With r2SCAN, we obtain for BaIn3Pd2 in No. 63 a B0 of 66 GPa.
With r²SCAN+U, we obtain for Li4Ni3V3Sb2O16 in Cm a ΔG(*OH) of -0.32 eV, a η_OER of 1.42 V and a ΔG_O* − ΔG_OH* of 1.14 eV.
With r²SCAN+rVV10, we obtain for LaBi2 in Cmcm a crystal density of 9.64 g cm⁻³, an energy above the convex hull of competing phases of 7 meV atom⁻¹, a cohesive energy per atom of 3.96 eV per atom and a DOS at the Fermi level of 0.43 per eV per atom.
Calculations on Ti4CoN2 in Cmcm with r2SCAN yield a shear modulus of 138 GPa and a modulus of elasticity in tension of 342 GPa.
Calculations on elpasolite AgBiCl6Cs2 with r²SCAN, over all directions yield a me* of 0.40 mₑ.
With r2SCAN, we obtain for the (10-11) face of AsRuZr in No. 189 a vacuum work function of 3.9 eV.
With r2SCAN, we obtain for the (121) face of Mn4Si4Zr3 in No. 71 a vacuum work function of 4.2 eV.
With r2SCAN, we obtain for the (101) face of O4SiZn2-II a surface formation energy of 1.1 J/m2.
Calculations on the (10-2) surface of Mg6AuIn3 in P21/m with r2SCAN yield a vacuum work function of 3.8 eV.
With G₀W₀@r²SCAN, before the exciton, we obtain for ordered Ba0.5Sr0.5O in No. 166 a computed G₀W₀ quasiparticle gap (excitonic effects neglected) of 4.63 eV.
With r²SCAN+rVV10, we obtain for the (131) face of Sc5Te6 in No. 12 a vacuum work function of 3.6 eV.
With r²SCAN+rVV10, we obtain for Mg3S2Se in No. 164 a crystal density of 3.25 g cm⁻³, an energy above the convex hull of competing phases of 11 meV atom⁻¹ and a cohesive energy per atom of 4.00 eV per atom.
Calculations on a P interstitial (P_i) in ordered TiGe0.75Si0.25 in No. 11 with r2SCAN yield a P–host binding energy for a single guest atom of -2.58 eV, a volume occupied by a single inserted P atom of 19.4 Å3 and a net cell magnetic moment change ΔM for one added P atom of 0.00 μ_B.
Calculations on Ga2O7Si2 in No. 2 with HSE06 yield a computed energy gap of 5.8 eV.
Calculations on RaGe7N10 in Pc with r2SCAN yield a shear modulus of 76 GPa and a modulus of elasticity in tension of 192 GPa.
With r²SCAN+rVV10, we obtain for GaNZr3 in No. 63 a net magnetization of 0.0 μB per atom.
Calculations on a H interstitial (H_i) in ordered Hf0.5Ti0.5O2 in No. 18 with r²SCAN, against HSE06's band edges yield a donor depth below Ec of 0.67 eV, a deepest defect level measured from the nearest band edge of 0.67 eV and an E_f(H_i⁺) at the VBM referenced to H2(g) of -2.38 eV.
Calculations on Sr3Sc(BO3)3 in R-3 with r2SCAN yield a STH level depth of 2.27 eV and an EST (hole) of 0.93 eV.
Calculations on the (131) face of Hf3S6Sc in No. 12 with PBEsol yield a vacuum work function of 4.0 eV.
With the study of a defect (r²SCAN, against HSE06's band edges), we obtain for interstitial Ga in rock-salt ZnO in Fm-3m a defect formation enthalpy at mid-gap EF under the growth conditions most favourable to the defect of 2.22 eV and an interstitial E_f at EF = Eg/2 (elemental chemical potential) of 1.31 eV.
With the study of doping limits (r²SCAN+rVV10, against HSE06's band edges), we obtain for ordered MgSe0.5S0.5 in No. 115 an n-type doping limit (E_CBM − EF) of -0.74 eV and a p-type doping limit relative to the valence band maximum of 0.38 eV.
With r2SCAN, we obtain for LiO6Ti3 in No. 8 a B0 of 184 GPa.
Calculations on BLiNiO3 in No. 15 with r²SCAN+U yield a formation energy per atom of -2.1 eV per atom.
With HSE06+D3, we obtain for BaLi2Se4Sn in No. 40 a computed direct band gap of 3.09 eV, a bandgap calculated with spin–orbit coupling (SOC) of 2.68 eV, a crystal density of 4.64 g cm⁻³ and an energy above the convex hull of competing phases of 21 meV atom⁻¹. Measurements on BaLi2Se4Sn (I-42m) find a band gap of 2.18 eV (powder).
With r2SCAN, we obtain for Ga2La4O9 cuspidine a net magnetization of 0.0 μB per atom.
With the study of doping limits (r²SCAN+rVV10, against HSE06's band edges), we obtain for CdSSe2Zn2 in No. 36 an n-type doping limit (E_CBM − EF) of -0.22 eV, a p-type doping limit relative to the valence band maximum of -0.43 eV and a larger of the doping-limit offsets EC − E_lim(n) and E_lim(p) − EV of -0.22 eV.
With r2SCAN, we obtain for Fe5Zn3 in No. 166 a shear modulus of 47 GPa and a modulus of elasticity in tension of 127 GPa.
With HSE06, we obtain for ordered In0.5Ga1.5O3 in No. 8 a volume of 11 Å3/atom.
With r²SCAN+U, we obtain for B2CoO4 in No. 15 a crystal density of 4.35 g cm⁻³ and an energy above the convex hull of competing phases of 47 meV atom⁻¹.
Calculations on B2BaO6Zr in No. 167 with DD-r²SCANH with spin-orbit coupling yield a computed energy gap of 7.8 eV.
Calculations on Mg2Pd5Sn in No. 55 with r2SCAN yield a formation energy per atom of -0.7 eV per atom.
With HSE06, we obtain for CuNaS3Ti in No. 62 a computed direct band gap of 0.96 eV.